Simulation summary

Ga₃P₂As in #115, +1.5% uniaxial strain along [100] by PET-OMAD-S (machine-learned potential) => energy difference ΔE with respect to the unstrained lattice 1.639 meV per atom, uniaxial normal stress (compression negative) 1.635 GPa
Cu₂SnBi in #187 by DFT (PBEsol) => cell length a 4.232 angstrom, c 5.070 angstrom, density 9.604 g cm⁻³, avg. NN distance r_NN 2.610 angstrom
η-AuSn₄ in #68 by r2SCAN meta-GGA => atomic volume 25.3 Å³ per atom [lab value: AuSn4 (Aea2): volume 24.84 Å³/atom (diffraction)]
W₂Mo₂SSe₇ in #8, +1.5% biaxial strain in the (100) plane by PBE+D3(BJ) => distance from W to its farthest first-shell neighbor 2.552 angstrom, ε_⊥ (normal to the (100) plane) -0.572 %
LuScO₃ in #156 by DFT-LDA => lowest zone-centre optic mode frequency (negative when imaginary) 156.4 1/cm
Zr₂FeBiTe₂ in #115, +3% biaxial strain in the (001) plane by DFT (PBEsol) (remark: doubtful) => energy difference ΔE with respect to the unstrained lattice 16.95 meV per atom
Cu₃Fe₃SSe₅ in #156, +2% biaxial strain in the (0001) plane by rev-vdW-DF2 => atomic volume 19.6 Å³ per atom
InGaSe2 in R3m by r2SCAN+D3(BJ)-ATM => formation energy -0.65 eV per atom
AuAg₂CuIn₁₂ in #25 by PET-OMat-S (machine-learned potential) => formation energy -0.01 eV per atom
Co3PdGeSi3 in R3, -1.2% uniaxial strain along [0001] by DFT (PBE) => mean lateral strain ε_lat 0.396 %
cubic Heusler Mn₃Ga by PET-OMat-S (machine-learned potential) (remark: not the ground state) => Hill-averaged shear modulus G_H 61.28 GPa, E_VRH 161.7 GPa, stiffness matrix element C11 183.6 GPa, stiffness matrix element C12 131.7 GPa, stiffness matrix element C44 107.6 GPa, ν (Hill average) 0.319
ZrW₂N₃ in #164 by DFT-LDA => theoretical band-gap energy 0.00 eV
PdNiAuZn in #216 by r2SCAN meta-GGA => theoretical band-gap energy 0.00 eV
Hf3ZrO8 in P-4m2, +2.4% biaxial strain in the (001) plane, other dimensions held by GW (G0W0 from PBE) => theoretical band-gap energy 5.52 eV
TiSi in Cmmm, -4.5% biaxial strain in the (001) plane by DFT (PBEsol) => atomic volume 13.4 Å³ per atom
CsBiF₆ in #148, +1.8% shear strain between [1-100] and [0001] by DFT (PBE) => theoretical band-gap energy 2.92 eV